rutile VO2 was studied in r2SCAN+U, where its shear modulus equals 104 GPa and its Young's modulus equals 272 GPa.

Li4V3Mo5N12 in P321, #150 was studied in r2SCAN meta-GGA (remark: the magnetic order is undecided), where its largest atomic moment equals 0.72 μB, its magnetisation equals 0.07 T, its size of the spin polarisation at Fermi level equals 67 % and its lead of parallel spins over the best other order equals 4 meV per magnetic atom.

In experiments on Ag3Ge5P6 (I-43m), the volume is 19.64 Å³/atom (diffraction). Within r2SCAN meta-GGA, Ag3Ge5P6 in I-43m, #217 is found to have a volume of 19.9 Å³ per atom.

CdSn2As2 in P2_1, #4 was studied in r2SCAN+rVV10, where its volume equals 29.3 Å³ per atom.